Crystal	Symmetry	Case	Functional	Remark	Result	measured
BaO	No. 194	from an initial WZ structure	r2SCAN	without LO-TO splitting	highest Γ-point phonon frequency 252 cm^-1	BaO (Fm-3m): highest zone-centre phonon 146 cm⁻¹ (infrared TO mode)
ordered Mn₂FeSi₁.₅Ge₁.₅	No. 44	-	HSE06	-	average DOS within approximately ±0.4 eV of the Fermi level 0.352 states/eV per atom; degree of spin polarisation around E_F 2.90 %; max. atomic spin moment m_s 3.707 μB	-